Simulation summary

InPS4 [I-4] was studied in HSE06, where its calculated minimum direct band gap equals 3.60 eV. In experiments on InPS4 (I-4), the band gap is 3.44 eV. SrSi2 [P4332] was studied in PBE, where its average volume per atom equals 24 Å³/atom. In the lab, it shows a volume of 23.26 Å³/atom (diffraction).